Calculated properties

When Na3NbO4 [R3m, #160] is calculated with PBEsol, harmonic, the softest optical mode frequency at q = 0 in GGA-PBEsol (negative if unstable) is 47 cm⁻¹, the highest zone-centre vibrational frequency in PBEsol neglecting LO–TO splitting is 776 cm⁻¹, the lowest phonon frequency at cell-doubling q-points (PBEsol, negative if imaginary) is -111 cm⁻¹, the PBEsol frequency of the most unstable phonon mode (negative, or 0 if no mode is unstable) is -111 cm⁻¹ and the maximum phonon frequency (PBEsol) is 805 cm⁻¹.
We ran PBEsol, harmonic on LiBeSb [P63mc] (element: Sb) and found that its softest optical mode frequency at q = 0 in GGA-PBEsol (negative if unstable) is 94 cm⁻¹, its highest zone-centre vibrational frequency in PBEsol neglecting LO–TO splitting is 461 cm⁻¹, its lowest phonon frequency at cell-doubling q-points (PBEsol, negative if imaginary) is 67 cm⁻¹, its PBEsol frequency of the most unstable phonon mode (negative, or 0 if no mode is unstable) is 0 cm⁻¹, its maximum phonon frequency (PBEsol) is 502 cm⁻¹ and its ⟨ωph⟩ from PBEsol is 270 cm⁻¹.
We ran PBEsol, harmonic on CNO2Ti4 [R-3m, #166] and found that its softest optical mode frequency at q = 0 in GGA-PBEsol (negative if unstable) is 129 cm⁻¹, its highest zone-centre vibrational frequency in PBEsol neglecting LO–TO splitting is 715 cm⁻¹, its lowest phonon frequency at cell-doubling q-points (PBEsol, negative if imaginary) is 84 cm⁻¹, its PBEsol frequency of the most unstable phonon mode (negative, or 0 if no mode is unstable) is 0 cm⁻¹, its maximum phonon frequency (PBEsol) is 716 cm⁻¹ and its ⟨ωph⟩ from PBEsol is 383 cm⁻¹.
We ran PBEsol, harmonic on Zr2CS MAX phase [P63/mmc] and found that its softest optical mode frequency at q = 0 in GGA-PBEsol (negative if unstable) is 108 cm⁻¹, its highest zone-centre vibrational frequency in PBEsol neglecting LO–TO splitting is 586 cm⁻¹, its lowest phonon frequency at cell-doubling q-points (PBEsol, negative if imaginary) is 66 cm⁻¹, its PBEsol frequency of the most unstable phonon mode (negative, or 0 if no mode is unstable) is 0 cm⁻¹, its maximum phonon frequency (PBEsol) is 586 cm⁻¹ and its ⟨ωph⟩ from PBEsol is 311 cm⁻¹.
We ran PBEsol, harmonic on AlCl3La3 [Pm-3m, #221] and found that its softest optical mode frequency at q = 0 in GGA-PBEsol (negative if unstable) is 72 cm⁻¹, its highest zone-centre vibrational frequency in PBEsol neglecting LO–TO splitting is 274 cm⁻¹, its lowest phonon frequency at cell-doubling q-points (PBEsol, negative if imaginary) is 44 cm⁻¹, its PBEsol frequency of the most unstable phonon mode (negative, or 0 if no mode is unstable) is 0 cm⁻¹, its maximum phonon frequency (PBEsol) is 286 cm⁻¹ and its ⟨ωph⟩ from PBEsol is 145 cm⁻¹.
When B2CPt2Th [I4/mmm, #139] is calculated with PBEsol, harmonic, the softest optical mode frequency at q = 0 in GGA-PBEsol (negative if unstable) is 80 cm⁻¹, the highest zone-centre vibrational frequency in PBEsol neglecting LO–TO splitting is 1306 cm⁻¹, the lowest phonon frequency at cell-doubling q-points (PBEsol, negative if imaginary) is 28 cm⁻¹, the PBEsol frequency of the most unstable phonon mode (negative, or 0 if no mode is unstable) is 0 cm⁻¹, the maximum phonon frequency (PBEsol) is 1323 cm⁻¹ and the ⟨ωph⟩ from PBEsol is 327 cm⁻¹.
When Ru2Si2Y [I4/mmm, #139] is calculated with PBEsol, harmonic, the softest optical mode frequency at q = 0 in GGA-PBEsol (negative if unstable) is 142 cm⁻¹, the highest zone-centre vibrational frequency in PBEsol neglecting LO–TO splitting is 400 cm⁻¹, the lowest phonon frequency at cell-doubling q-points (PBEsol, negative if imaginary) is 89 cm⁻¹, the PBEsol frequency of the most unstable phonon mode (negative, or 0 if no mode is unstable) is 0 cm⁻¹, the maximum phonon frequency (PBEsol) is 402 cm⁻¹ and the ⟨ωph⟩ from PBEsol is 242 cm⁻¹.
We ran PBEsol, harmonic on BaSb2 [P2_1/m, #11] and found that its softest optical mode frequency at q = 0 in GGA-PBEsol (negative if unstable) is 45 cm⁻¹, its highest zone-centre vibrational frequency in PBEsol neglecting LO–TO splitting is 155 cm⁻¹, its lowest phonon frequency at cell-doubling q-points (PBEsol, negative if imaginary) is -8 cm⁻¹, its PBEsol frequency of the most unstable phonon mode (negative, or 0 if no mode is unstable) is -8 cm⁻¹ and its maximum phonon frequency (PBEsol) is 163 cm⁻¹.
When HgNa2Sb2Sr [Pmc2_1, #26] (element: Hg) is calculated with PBEsol, harmonic, the softest optical mode frequency at q = 0 in GGA-PBEsol (negative if unstable) is 35 cm⁻¹, the highest zone-centre vibrational frequency in PBEsol neglecting LO–TO splitting is 189 cm⁻¹, the lowest phonon frequency at cell-doubling q-points (PBEsol, negative if imaginary) is 14 cm⁻¹, the PBEsol frequency of the most unstable phonon mode (negative, or 0 if no mode is unstable) is 0 cm⁻¹, the maximum phonon frequency (PBEsol) is 196 cm⁻¹ and the ⟨ωph⟩ from PBEsol is 101 cm⁻¹.
When GaNSm3 [Pm-3m, #221] is calculated with PBEsol, harmonic, the softest optical mode frequency at q = 0 in GGA-PBEsol (negative if unstable) is 91 cm⁻¹, the highest zone-centre vibrational frequency in PBEsol neglecting LO–TO splitting is 417 cm⁻¹, the lowest phonon frequency at cell-doubling q-points (PBEsol, negative if imaginary) is -16 cm⁻¹, the PBEsol frequency of the most unstable phonon mode (negative, or 0 if no mode is unstable) is -16 cm⁻¹ and the maximum phonon frequency (PBEsol) is 466 cm⁻¹.
We ran PBEsol, harmonic on B6Y [Pm-3m, #221] (element: Y) and found that its softest optical mode frequency at q = 0 in GGA-PBEsol (negative if unstable) is 106 cm⁻¹, its highest zone-centre vibrational frequency in PBEsol neglecting LO–TO splitting is 1365 cm⁻¹, its lowest phonon frequency at cell-doubling q-points (PBEsol, negative if imaginary) is -13 cm⁻¹ and its maximum phonon frequency (PBEsol) is 1365 cm⁻¹.
When NaCl-type AsZr (at: L) is calculated with PBEsol, harmonic, the softest optical mode frequency at q = 0 in GGA-PBEsol (negative if unstable) is 241 cm⁻¹, the highest zone-centre vibrational frequency in PBEsol neglecting LO–TO splitting is 241 cm⁻¹, the lowest phonon frequency at cell-doubling q-points (PBEsol, negative if imaginary) is 68 cm⁻¹, the PBEsol frequency of the most unstable phonon mode (negative, or 0 if no mode is unstable) is 0 cm⁻¹, the maximum phonon frequency (PBEsol) is 248 cm⁻¹ and the ⟨ωph⟩ from PBEsol is 163 cm⁻¹.
We ran PBEsol, harmonic on Ir2LiTi [Fm-3m, #225] and found that its softest optical mode frequency at q = 0 in GGA-PBEsol (negative if unstable) is 151 cm⁻¹, its highest zone-centre vibrational frequency in PBEsol neglecting LO–TO splitting is 479 cm⁻¹, its lowest phonon frequency at cell-doubling q-points (PBEsol, negative if imaginary) is 93 cm⁻¹, its PBEsol frequency of the most unstable phonon mode (negative, or 0 if no mode is unstable) is 0 cm⁻¹, its maximum phonon frequency (PBEsol) is 483 cm⁻¹ and its ⟨ωph⟩ from PBEsol is 241 cm⁻¹.
When LiCaP [P63/mmc] is calculated with PBEsol, harmonic, the softest optical mode frequency at q = 0 in GGA-PBEsol (negative if unstable) is 92 cm⁻¹, the highest zone-centre vibrational frequency in PBEsol neglecting LO–TO splitting is 469 cm⁻¹, the lowest phonon frequency at cell-doubling q-points (PBEsol, negative if imaginary) is -81 cm⁻¹, the PBEsol frequency of the most unstable phonon mode (negative, or 0 if no mode is unstable) is -81 cm⁻¹ and the maximum phonon frequency (PBEsol) is 495 cm⁻¹.
Experimentally, I2Pb (P-3m1) has a highest zone-centre phonon of 93.97 cm⁻¹ (film, Raman spectroscopy). We ran PBEsol, harmonic on 2H-I2Pb and found that its softest optical mode frequency at q = 0 in GGA-PBEsol (negative if unstable) is 62 cm⁻¹, its highest zone-centre vibrational frequency in PBEsol neglecting LO–TO splitting is 113 cm⁻¹, its lowest phonon frequency at cell-doubling q-points (PBEsol, negative if imaginary) is 11 cm⁻¹, its PBEsol frequency of the most unstable phonon mode (negative, or 0 if no mode is unstable) is 0 cm⁻¹, its maximum phonon frequency (PBEsol) is 123 cm⁻¹ and its ⟨ωph⟩ from PBEsol is 63 cm⁻¹.
When CaSmCoO4 [I4mm] is calculated with PBEsol, harmonic, the softest optical mode frequency at q = 0 in GGA-PBEsol (negative if unstable) is 114 cm⁻¹, the highest zone-centre vibrational frequency in PBEsol neglecting LO–TO splitting is 692 cm⁻¹, the lowest phonon frequency at cell-doubling q-points (PBEsol, negative if imaginary) is -53 cm⁻¹, the PBEsol frequency of the most unstable phonon mode (negative, or 0 if no mode is unstable) is -53 cm⁻¹ and the maximum phonon frequency (PBEsol) is 753 cm⁻¹.
We ran PBEsol, harmonic on RuSbZr [P6_3mc, #186] (element: Sb) and found that its softest optical mode frequency at q = 0 in GGA-PBEsol (negative if unstable) is 97 cm⁻¹, its highest zone-centre vibrational frequency in PBEsol neglecting LO–TO splitting is 213 cm⁻¹, its lowest phonon frequency at cell-doubling q-points (PBEsol, negative if imaginary) is 38 cm⁻¹, its PBEsol frequency of the most unstable phonon mode (negative, or 0 if no mode is unstable) is 0 cm⁻¹, its maximum phonon frequency (PBEsol) is 224 cm⁻¹ and its ⟨ωph⟩ from PBEsol is 149 cm⁻¹.
When Ho3AlC [Pm-3m] (at: R) is calculated with PBEsol, harmonic, the softest optical mode frequency at q = 0 in GGA-PBEsol (negative if unstable) is 69 cm⁻¹, the highest zone-centre vibrational frequency in PBEsol neglecting LO–TO splitting is 276 cm⁻¹, the lowest phonon frequency at cell-doubling q-points (PBEsol, negative if imaginary) is 24 cm⁻¹, the PBEsol frequency of the most unstable phonon mode (negative, or 0 if no mode is unstable) is 0 cm⁻¹, the maximum phonon frequency (PBEsol) is 524 cm⁻¹ and the ⟨ωph⟩ from PBEsol is 184 cm⁻¹.
When ThSe [Fm-3m] (at: X) is calculated with PBEsol, harmonic, the softest optical mode frequency at q = 0 in GGA-PBEsol (negative if unstable) is 197 cm⁻¹, the highest zone-centre vibrational frequency in PBEsol neglecting LO–TO splitting is 197 cm⁻¹, the lowest phonon frequency at cell-doubling q-points (PBEsol, negative if imaginary) is 27 cm⁻¹, the PBEsol frequency of the most unstable phonon mode (negative, or 0 if no mode is unstable) is 0 cm⁻¹, the maximum phonon frequency (PBEsol) is 200 cm⁻¹ and the ⟨ωph⟩ from PBEsol is 132 cm⁻¹.
When cubic NaO3W is calculated with PBEsol, harmonic, the softest optical mode frequency at q = 0 in GGA-PBEsol (negative if unstable) is 112 cm⁻¹, the highest zone-centre vibrational frequency in PBEsol neglecting LO–TO splitting is 676 cm⁻¹, the lowest phonon frequency at cell-doubling q-points (PBEsol, negative if imaginary) is -57 cm⁻¹, the PBEsol frequency of the most unstable phonon mode (negative, or 0 if no mode is unstable) is -57 cm⁻¹, the maximum phonon frequency (PBEsol) is 894 cm⁻¹ and the PBEsol phonon frequency of the octahedral tilting mode (imaginary shown as negative) is -33 cm⁻¹.
When RbOH·H2O [Cmc21] is calculated with PBEsol, harmonic, the softest optical mode frequency at q = 0 in GGA-PBEsol (negative if unstable) is 46 cm⁻¹, the highest zone-centre vibrational frequency in PBEsol neglecting LO–TO splitting is 3521 cm⁻¹, the lowest phonon frequency at cell-doubling q-points (PBEsol, negative if imaginary) is 34 cm⁻¹, the PBEsol frequency of the most unstable phonon mode (negative, or 0 if no mode is unstable) is 0 cm⁻¹, the maximum phonon frequency (PBEsol) is 3522 cm⁻¹ and the ⟨ωph⟩ from PBEsol is 912 cm⁻¹.
When HgZnTe2 [P-4m2] (element: Te) is calculated with PBEsol, harmonic, the softest optical mode frequency at q = 0 in GGA-PBEsol (negative if unstable) is 31 cm⁻¹, the highest zone-centre vibrational frequency in PBEsol neglecting LO–TO splitting is 172 cm⁻¹, the lowest phonon frequency at cell-doubling q-points (PBEsol, negative if imaginary) is 21 cm⁻¹, the PBEsol frequency of the most unstable phonon mode (negative, or 0 if no mode is unstable) is 0 cm⁻¹, the maximum phonon frequency (PBEsol) is 183 cm⁻¹ and the ⟨ωph⟩ from PBEsol is 104 cm⁻¹.
We ran PBEsol, harmonic on LuNiSi3 [Cmmm] (element: Ni) and found that its softest optical mode frequency at q = 0 in GGA-PBEsol (negative if unstable) is 80 cm⁻¹, its highest zone-centre vibrational frequency in PBEsol neglecting LO–TO splitting is 482 cm⁻¹, its lowest phonon frequency at cell-doubling q-points (PBEsol, negative if imaginary) is 50 cm⁻¹, its PBEsol frequency of the most unstable phonon mode (negative, or 0 if no mode is unstable) is 0 cm⁻¹, its maximum phonon frequency (PBEsol) is 482 cm⁻¹ and its ⟨ωph⟩ from PBEsol is 250 cm⁻¹.